formula	space group	system	observed	method	remark	cell volume per atom [A^3/atom]
Pd₄Ga₃Si	R3	-	-	DFT-PBE	-	15
Pb₄SnSe₅	I4/mmm	-	-	GFN1-xTB (tight binding)	-	25
ordered In₀.₅Ga₀.₂₅Al₀.₂₅O	P-31m	(0001) plane strained biaxially by -1.5%	-	DFT-PBE	-	12
ZrSi₃Ge₄	Pmm2	-	-	DFT-r2SCAN	-	23
hafnium silicate	R-3m	-	HfSiO4 (I41/amd): volume = 10.73 Å³/atom (diffraction)	DFT-PBEsol	-	9
HfSiC₂	P3m1	-	-	PET-OMat-S (machine-learned potential)	-	13
hP12-tungsten diboride	-	(10-10) plane strained biaxially by +1%	unstrained WB2 (P63/mmc): volume = 8.91 Å³/atom (diffraction)	DFT-PBE	-	9
LiNb₄O₅F	P4/mmm	-	-	DFT-PBEsol	-	13
In2GaAlO6	R3	at 2.5 GPa	-	DFT-r2SCAN	-	10
rock salt lanthanum monoxide	-	-	-	PET-MAD-S 1.6 (machine-learned potential)	-	17
stannite Cu2ZnGeSe4	I-42m	at 4 GPa	Cu2ZnGeSe4 (I-42m) at ambient pressure: volume = 21.73 Å³/atom (diffraction)	DFT-r2SCAN	-	21
LiPtCd₂	Fm-3m	-	-	DFT-PBE	-	18
ε-tantalum nitride	P-62m	-	volume = 11.34 Å³/atom (diffraction)	revTPSS	-	11
Ba₃ZrTi₂O₉	P4mm	(001) plane strained biaxially by -2.4%	-	rigid-ion Morse (force field)	doubtful	13
Ga₃SbAs₂	P3m1	-	-	PET-MAD-S 1.6 (machine-learned potential)	-	25
Zn₂HfSnN₄	Pc	under 8 GPa	-	DFT-PBE	-	13
tetragonal barium titanate	-	(001) plane strained biaxially by +1.5%	unstrained BaTiO3 (P4mm): volume = 12.85 Å³/atom (diffraction)	DFT-PBEsol	-	13
B₄N₃Sb	Pmm2	-	-	GFN1-xTB (tight binding)	-	8
Ag2CuAl	P2/m	-	-	EAM (force field)	doubtful	16
ZrSi3O8	P3	-0.8% uniaxial strain along [0001]	-	DFT-r2SCAN	-	18
TbNi4Ga	P6/mmm	-	-	DFT-PBE	-	14
spinel HgAl₂Se₄	-	-	HgAl2Se4 (I-4): volume = 24.99 Å³/atom (diffraction)	DFT-r2SCAN	-	23
V3Si4As2	C222	-	-	PET-OMat-S (machine-learned potential)	-	13
CaNi₁₂B₆	R-3m	-	volume = 10.22 Å³/atom (diffraction)	DFT-PBE	-	10